DFT results

orthorhombic Y2AlSi2(100) surface (Immm, #71), film 4.1 angstroms in thickness
functional: DFT (PBE)
work function φ: 3.54 eV

trigonal WCoAl(0001) surface (P3_112, #151), film 4.3 angstroms in thickness
functional: DFT-LDA
work function φ: 4.78 eV

NbSe2, isolated sheet, biaxially strained in-plane by -0.75%
functional: DFT (PBE)
work function φ: 5.42 eV

hexagonal TaInS2(11-20) surface (P-6m2, #187), film 10.0 angstroms in thickness
functional: DFT (PBEsol)
work function φ: 4.19 eV

orthorhombic HfTiSi4(010) surface (Amm2, #38), film 7.2 angstroms in thickness
functional: DFT (PBE)
work function φ: 4.53 eV

cubic In(110) surface (Fm-3m, #225), film 9.8 angstroms in thickness
functional: r2SCAN+D4
work function φ: 3.88 eV
expt.: In (I4/mmm): work function = 4.12 eV

tetragonal HfZr2N3(001) surface (I4/mmm, #139), film 13.7 angstroms in thickness
functional: r2SCAN meta-GGA
work function φ: 1.97 eV

NiSb2, (100)-cut slab, slab thickness of about 10 Å
functional: DFT (PBEsol)
work function φ: 4.48 eV